Calculated properties

A 2D sheet of CNH6F [R3m] (layer count 1) was studied in LDA, where its theoretical energy gap equals 5.02 eV.
Within HSE06@PBE, the (100) surface of LiBGeO4 [I-4] (film thickness 6.8 Å) is found to have a theoretical energy gap of 5.07 eV.
Within optB88-vdW, the (010) surface of NbTa [Cmme] (film thickness 9.4 Å) is found to have a theoretical energy gap of 0.00 eV.
Within HSE06@PBE, a slab model of the (110) surface of mercuric telluride (HgTe) (≈14 Å thick, Te → Se substitution at the outermost Te sites) is found to have a theoretical energy gap of 0.50 eV.
Al3In3Sb3PAs2 [Cm] was studied in PBE, where its theoretical energy gap equals 0.00 eV.
Cd2HgMgTe4 [I-4] was studied in HSE06, where its theoretical energy gap equals 1.58 eV.
Within HSE06@PBE, magnesia (MgO) [F-43m] is found to have a theoretical energy gap of 5.41 eV. Experiment gives MgO (phase not stated) a band gap of 7.8 eV (bulk value, approximate).
BiPTa2O4S4 [Cm] was studied in HSE06, where its theoretical energy gap equals 3.02 eV.
Within SCC-DFTB (tight binding), the (110) surface of elemental silver (Ag) (film thickness 8.6 Å) is found to have a theoretical energy gap of 0.00 eV. Experimentally, bulk Ag (Fm-3m) has a band gap of 0 eV (a metal, no gap).
Within PBEsol, Sr4Ba [R-3m] is found to have a theoretical energy gap of 0.00 eV.
The (110) surface of fluorite-type Ga2Pt [Fm-3m] (film thickness 8.4 Å) was studied in PBE, where its theoretical energy gap equals 0.00 eV. In experiments on bulk Ga2Pt (CaF2 type, Fm-3m), the band gap is 0 eV (a metal, no gap).
The (11-20) surface of Al2NP [R-3m] (9.4 Å film) was studied in LDA, where its theoretical energy gap equals 0.00 eV.
VTl3Se2S2 [Fmm2] was studied in GW (G₀W₀@PBE), where its theoretical energy gap equals 2.36 eV.
The (100) surface of tetragonal Fe2As [P4/nmm] (3.7 Å film) was studied in LDA, where its theoretical energy gap equals 0.00 eV. In the lab, bulk Fe2As (P4/nmm) shows a band gap of 0 eV (metallic, no gap).
Within PBE+D4, a sheet of Bi3SbTe6 is found to have a theoretical energy gap of 0.92 eV.
Within WC, InAlSb2 [P-4m2] is found to have a theoretical energy gap of 0.19 eV.
The (11-20) surface of NbTaN2 [P-6m2] (film thickness 8.9 Å) was studied in PBEsol, where its theoretical energy gap equals 0.00 eV.
Within r2SCAN, Cu3SbSe4 [I-42m] is found to have a theoretical energy gap of 0.00 eV. As measured, it has a band gap of 0.31 eV.
A 2D sheet of SnSSe [P2/m] (thickness of 3 layers) was studied in PBE+D3(BJ), where its theoretical energy gap equals 0.78 eV. In the lab, SnSSe (alloy, P-3m1) shows a band gap of 1.59 eV (nanostructure, diffuse reflectance).
Be2BrCl3 [Cm] was studied in HSE06@PBE, where its theoretical energy gap equals 7.34 eV.
NbSi3C4 [P3m1] was studied in GFN1-xTB (tight binding), where its theoretical energy gap equals 0.00 eV.
The (110) surface of zinc telluride (ZnTe) (film thickness 6.5 Å) was studied in HSE06@PBE, where its theoretical energy gap equals 2.42 eV. In the lab, bulk ZnTe (F-43m) shows a band gap of 2.26 eV (298 K).
The (11-20) surface of GeSi3 [R3m] (H-terminated 5.8 Å slab) was studied in PBE, where its theoretical energy gap equals 1.62 eV.
Ti2GeO6 [C222] was studied in vdW-DF-cx, where its theoretical energy gap equals 3.75 eV.
Within HSE06+D3(BJ), a sheet of Sb4TeS5 is found to have a theoretical energy gap of 1.29 eV.
Ca2ScRuO6 [R-3] was studied in HSE03, where its theoretical energy gap equals 1.79 eV.
The (11-20) surface of AlInCdO4 [R3m] (film thickness 5.0 Å) was studied in WC, where its theoretical energy gap equals 0.84 eV.
Within B3LYP, Sn3ZrHfS5Se5 [P3m1] is found to have a theoretical energy gap of 1.52 eV.
Within PBE0@PBE, the (100) surface of B2AlN3 [I-4m2] (film thickness 8.2 Å) is found to have a theoretical energy gap of 3.65 eV.
The (110) surface of NaC [I41/acd] (9.6 Å film) was studied in HSE06@PBE, where its theoretical energy gap equals 4.55 eV.
Within rev-vdW-DF2, a 2D sheet of Bi2CoSe4 [R-3m] (thickness of 2 layers) is found to have a theoretical energy gap of 0.00 eV.
Na2TaNbO6 [C2] was studied in B3LYP, where its theoretical energy gap equals 5.69 eV.